DFT results

At the DFT-PBEsol level, Zn on the Co site (4-fold site) in Fe2P-type Co2P (site fraction 1/18) shows a cell parameter a of 5.754 Å, a c of 3.295 Å, a mean distance between the dopant and its 4 nearest neighbours of 2.364 Å and an atomic volume change ΔΩ/Ω_0 of 1.463 %.

According to DFT-r2SCAN, Sb substituting for Se (site 1 of 4) in Zn3Ga2Se6 in R3 (1 in 18) has a cell parameter a of 6.871 Å, a c of 19.60 Å, a mean distance between the dopant and its 4 nearest neighbours of 2.578 Å and an atomic volume change ΔΩ/Ω_0 of 1.360 %.

According to DFT-r2SCAN, Cd on the Au site (next to 3 Au) in CuAu3La2 in Pmm2, no. 25 (site fraction 1/12) has a cell parameter a of 3.808 Å, a b lattice parameter of 4.582 Å, a c of 8.129 Å, a mean distance between the dopant and its 3 nearest neighbours of 2.746 Å and an atomic volume change ΔΩ/Ω_0 of 0.495 %.

According to DFT-r2SCAN, As on the Bi site in trirutile Bi2MgO6 (dopant: As, 6.25%) has a cell parameter a of 4.819 Å, a c of 9.690 Å, a mean distance between the dopant and its 6 nearest neighbours of 1.876 Å and an atomic volume change ΔΩ/Ω_0 of -1.680 %.

At the DFT-r2SCAN level, Pt3Si in C2/m shows a cell parameter a of 7.688 Å, a b lattice parameter of 7.857 Å and a c of 5.387 Å. In the lab, it shows a = 7.724, b = 7.767, c = 5.39 Å (on the paper's own axes).

At the DFT-r2SCAN level, Li2MnZrSe4 in P2/m (remark: not the ground state) shows a cell parameter a of 6.682 Å, a b lattice parameter of 3.851 Å and a c of 6.762 Å.

At the DFT-r2SCAN level, Ni on the Co site in C15 Co2Hf (site fraction 1/16) shows a cell parameter a of 6.874 Å, a mean distance between the dopant and its 6 nearest neighbours of 2.448 Å and an atomic volume change ΔΩ/Ω_0 of -0.188 %.

At the DFT-r2SCAN level, MoNb2Si2 in P4/mbm, no. 127 shows a cell parameter a of 6.587 Å, a c of 3.531 Å, a ρ_calc of 7.325 g cm⁻³, an average nearest-neighbor distance of 2.512 Å and a Si–neighbour distance averaged over the 9 closest atoms of 2.597 Å.